DFT-HSE06 gives the (110) surface of Cu2HfSe3 (C2/m) (3.7 Å film) a mean distance to the nearest neighbour of 2.372 Å, a distance between the film's outermost nuclei of 4.353 Å and a shortest distance between two atoms of 2.329 Å.
DFT-HSE06 predicts that the point defect Zr(Ca) in CaYSe2 (P4/mmm, #123) (1 in every 8 substituted) has a substitution energy of 2.08 eV.
DFT-HSE06 gives the point defect Pb(Ir) in A15 Nb3Ir (1 in every 8 substituted) (remark: doubtful: it includes the strain energy of another functional's geometry) a substitution energy of 3.15 eV.
DFT-HSE06 predicts that ZrNbSi2As2 (P4mm, #99) has a density of states within about 0.4 eV of the Fermi level of 0.228 states/eV per atom.
HISS predicts that the (100) surface of CaCu2Al2 (I4/mmm) (4.1 Å film) (remark: doubtful: it includes the strain energy of another functional's geometry) has a surface energy of 1.11 J/m².
vdW-DF3-opt2 gives a Sc5PtNi4(101) slab (P4/mmm, #123) (9.3 Å thick) a work function of 3.93 eV.
r2SCAN+D3(BJ) predicts that an AuBiO2(001) slab (P21/m, #11) (11.8 Å thick) has a surface energy of 0.39 J/m².
r2SCAN+SOC gives the neutral point defect La(i) in La2Ta2O5Se2 (I4/mmm, #139) (33-site supercell, all Δμ = 0 relative to the elemental phases) a defect formation energy of -1.26 eV.
DFT-PBEsol gives O substituting for As in chalcopyrite CdSnAs2 (I-42d) (25% O) a lattice constant a of 5.907 Å, a lattice constant c of 11.34 Å, a mean distance from the doped site to its 4 nearest neighbours of 2.255 Å and a change in volume per atom of -11.48 %.
DFT-HSE06 gives In2Ga4PSb5 (P3m1, #156) a theoretical gap between filled and empty levels of 0.000 eV.
rMS-RPBEl gives a Sc3As2Se(100) slab (Immm, #71) (7.6 Å thick) a density of states within about 0.2 eV of the Fermi level of 0.456 states/eV per atom.
DFT (LDA) predicts that Te2Se (R3m, #160) has a volume of 28.5 Å³ per atom.
DFT-HSE06 gives the (001) surface of Pd6Al5 (Immm) (12.9 Å film) a theoretical band gap of 0.00 eV.
PET-OMat-S (machine-learned potential) predicts that Ni substituting for Rh (next to 1 As, 2 Rh and 5 Sn) in Rh4Sn3As (Pm) (1 in 16) has a substitution energy of 0.48 eV.
DFT-PBEsol gives a TaPd2Au6(100) slab (C2/m, #12) (11.7 Å thick) (remark: doubtful) a density of states within about 0.2 eV of the Fermi level of 0.483 states/eV per atom.
DFT-r2SCAN predicts that a HfZr2Ti2N5(110) slab (I4mm, #107) (6.6 Å thick) has a density of states within about 0.2 eV of the Fermi level of 0.384 states/eV per atom.
DFT-PBEsol predicts that the neutral point defect V(Ga) (site 2 of 8) in Ga8P7As (P3m1, #156) (48-site supercell) has a theoretical gap between filled and empty levels of 0.000 eV.
DFT-r2SCAN predicts that the point defect Al(Ga) in AgCd2GaSe4 (Pm, #6) (1 in every 4 substituted) has a lattice constant a of 6.985 Å, a lattice constant b of 4.176 Å, a lattice constant c of 7.464 Å, a mean distance from the doped site to its 4 nearest neighbours of 2.452 Å and a change in volume per atom of -0.071 %.
r2SCAN+D4 predicts that the point defect As(O) in zinc peroxide (ZnO2) (Pa-3, #205) (1 in every 32 substituted) has a theoretical widest gap near the Fermi level of 1.995 eV and a theoretical gap between filled and empty levels of 0.000 eV. As measured, ZnO2 (Pa-3) has a band gap of 4.6 eV (nanostructure, optical absorption).
r2SCAN+D3(BJ)-ATM predicts that Rh2Sb (Pnma, #62) has a volume of 15.9 Å³ per atom. In the lab, it shows a volume of 15.89 Å³/atom (diffraction).
HSEsol predicts that the point defect Pt(Pd) (next to 3 Ca and 6 In) in CaPdIn (P31m, #157) (1 in every 9 substituted) has a density of states within about 0.4 eV of the Fermi level of 0.398 states/eV per atom.
DFT-PBEsol gives the point defect Ga(Pb) in PZO (PbZrO3) (Imma, #74) (1 in every 8 substituted) a substitution energy of 1.75 eV.
OFR2 gives copper indium sulfide (CuInS2) (Pna21, #33) a theoretical band gap of 0.20 eV. In the lab, CuInS2 (phase not stated) shows a band gap of 1.45 eV (photocathode material).
DFT (LDA) predicts that the point defect Sb(Bi) (site 1 of 2) in a sheet of SnGeBi4Te8 (25% Sb substitution) has a theoretical widest gap near the Fermi level of 0.575 eV and a theoretical gap between filled and empty levels of 0.575 eV.
MACE-MPA-0 (machine-learned potential) gives CoRhNi4Si6 (I4/mmm, #139) a volume of 11.4 Å³ per atom.
DFT-HSE06 predicts that a neutral Pd-on-Mo antisite in MoPt6Pd (P4/mmm) (32-atom cell) has a density of states within about 0.4 eV of the Fermi level of 0.810 states/eV per atom.
PET-OMat-S (machine-learned potential) gives the neutral point defect V(Pd) (next to 8 Mg and 2 Pd) in SrMg9Pd3 (P-1, #2) (26-site supercell, all Δμ = 0 relative to the elemental phases) a defect formation energy of 2.35 eV.
HISS gives vanadium at the germanium position in thortveitite-type scandium pyrogermanate (12.5% V substitution) a theoretical widest gap near the Fermi level of 4.301 eV, a theoretical gap between filled and empty levels of 4.301 eV, a net spin moment of the cell of 1 μB and a largest spin moment on one atom of 0.800 μB.
DFT-PBEsol predicts that a CsBeF3(001) slab (P212121, #19) (6.5 Å thick) has an ionization potential of 7.12 eV.
DFT-r2SCAN gives a Ta5Rh4Pt(101) slab (P4/mmm, #123) (8.4 Å thick) a density of states within about 0.2 eV of the Fermi level of 0.754 states/eV per atom.
DFT-r2SCAN predicts that a SrPtCuAl5(010) slab (Imm2, #44) (18.2 Å thick) has a surface energy of 1.31 J/m².
r2SCAN+D3(BJ) predicts that Ag2Zn4AlGaSe8 (Amm2, #38) (remark: doubtful: it includes the strain energy of another functional's geometry) has an energy of mixing from AgZn2AlSe4 and AgZn2GaSe4 in the I-42m structure of 0.135 meV/atom.